DFT results

Calculations on NbRh2Hg (I4/mmm) (+2% biaxial strain in the (001) plane, other dimensions held) with r2SCAN yield a mean NN distance of 2.812 Å, a min. Nb–1NN distance of 2.812 Å and a longest Nb–X distance (X = first-shell neighbor) of 2.990 Å.

Calculations on AlIn4P4As (I-4m2) (P = 1 GPa) with HSE06 yield a calculated minimum direct band gap of 1.591 eV.

Calculations on BiAg2NaBr6 (R3) with TM (remark: doubtful: it includes the strain energy of another functional's geometry) yield a formation energy per atom of -0.87 eV/atom.

Calculations on Y2PTe (C2/m) with PET-OMAD-S (machine-learned potential) yield an atomic volume of 24.8 A^3/atom.

With HSE06, we obtain for AuLuO2 (P6_3/mmc) (remark: doubtful: two programs disagree under PBEsol) a mean NN distance of 2.077 Å and a c-axis lattice parameter of 12.10 Å.

With HSE06, we obtain for MgSr5O6 (C2/m) a calculated band gap E_g of 4.90 eV.

With HSE06, we obtain for InScLa2O (P4/mmm) an atomic volume of 23.9 A^3/atom.

With PBEsol+DMFT, we obtain for TiW2Al (Imm2) a largest long-lived d-shell local moment in the paramagnetic state of 0.103 μB, a largest instantaneous d-electron local moment of 1.592 μB and a ratio of the quasiparticle effective mass to the band mass of 1.067.

With PET-OMat-S (machine-learned potential), we obtain for Zn5S3SeTe (R3m) ((10-10)-plane biaxial strain: +3%) an energy difference ΔE with respect to the unstrained lattice of 13.34 meV/atom and a ⟨σ_∥⟩ (tension positive) of 3.043 GPa.

Calculations on KYS2 (P-3m1) with PBEsol yield an atomic volume of 25.5 A^3/atom. Measurements on KYS2 (R-3m) find a volume of 25.54 Å³/atom (293 K, diffraction).

With HSE06, we obtain for AgMgS2O6 (C2/m) a formation energy per atom of -1.32 eV/atom.

Calculations on TlHgCl (P4/nmm) with HSE12 yield an atomic volume of 32.3 A^3/atom.

Calculations on NiPdF6 (R-3) with r2SCANh yield a calculated band gap E_g of 2.93 eV.

Calculations on HfZnN2 (I-42d) with PET-MAD-S 1.6 (machine-learned potential) yield a Voigt–Reuss–Hill shear modulus of 54.10 GPa, an isotropic Young's modulus in the Voigt–Reuss–Hill (VRH) scheme of 144.7 GPa, an elastic stiffness constant C11 of 179.1 GPa, an elastic stiffness constant C12 of 128.1 GPa, an elastic stiffness constant C13 of 127.7 GPa and an elastic stiffness constant C33 of 215.9 GPa.

With PBEsol, we obtain for TiVO3 (R3c) (remark: not the ground state; doubtful) an atomic volume of 9.8 A^3/atom.

Calculations on Fr2WOCl5 (I4mm) (+1% biaxial strain in the (001) plane) with HSE06 yield an energy difference ΔE with respect to the unstrained lattice of 0.347 meV/atom and a ⟨σ_∥⟩ (tension positive) of 0.112 GPa.

Calculations on SnPd2La2As (P-6m2) with r2SCAN yield an atomic volume of 24.4 A^3/atom.

With WC, we obtain for AlHfTi6 (P-6m2) a D(E) averaged from about 0.2 eV below to about 0.2 eV above E_F of 0.932 states/eV per atom.

With PBEsol, we obtain for Zn2Cd2SrBa (P-3m1) a formation energy per atom of -0.23 eV/atom.

Calculations on Pb2SiGe3 (Cm) (at 6 GPa) with r2SCAN yield a longest Ge–X distance (X = first-shell neighbor) of 2.658 Å and a dilatation ΔV/V of -8.947 %.

Calculations on TaRb2CsSe4 (I-42m) (in the unit cell of CsRb2TaPo4) with PBEsol (remark: without LO-TO splitting) yield a top zone-centre optical mode of 262 cm-1.

With LDA, we obtain for magnesium orthovanadate (Cmce) ((001)-plane biaxial strain: +1%) a calculated band gap E_g of 3.26 eV. As measured, unstrained Mg3V2O8 (Cmce) has an optical gap of 3.85 eV (fundamental absorption boundary, optical absorption).

Calculations on In3Sc2YN6 (P-3m1) with WC yield a m_h* (harmonic average over directions) of 0.435 m_e.

With PBEsol, we obtain for GaCuLa2 (Pmm2) a B_0 of 54 GPa.

Calculations on PdScAs (F-43m) with PBEsol+DMFT yield a largest long-lived d-shell local moment in the paramagnetic state of 0.000 μB and a largest instantaneous d-electron local moment of 0.776 μB.

Calculations on ZnTi4 (I4/mmm) ((100)-plane biaxial strain: +2.4%) with HSE06 yield an atomic volume of 17.2 A^3/atom.

Calculations on GaZn2Rh (P4/mmm) with PBEsol yield a calculated band gap E_g of 0.00 eV.

With PET-MAD-S 1.6 (machine-learned potential), we obtain for Al2Ca3As4 (C2/c) ((010)-plane biaxial strain: +1.2%) (remark: without LO-TO splitting) a top zone-centre optical mode of 363 cm-1.

Calculations on trisilver phosphate (P-3m1) (uniaxial strain ∥ [11-20]: -0.5%) with DD-PBE0 yield a calculated minimum direct band gap of 3.116 eV.

Calculations on InYS3 (Cmc2_1) with HSE06+D3(BJ) yield an average electron effective mass of 0.44 m_e.

Calculations on plumbic oxide (Pnnm) (P = 3 GPa) with HSE06 yield a calculated band gap E_g of 0.42 eV. In the lab, PbO2 (β, P42/mnm) at ambient pressure shows an optical gap of 1.7 eV.

With HSE12s, we obtain for ZrRhPt (P63/mmc) an atomic volume of 16.3 A^3/atom.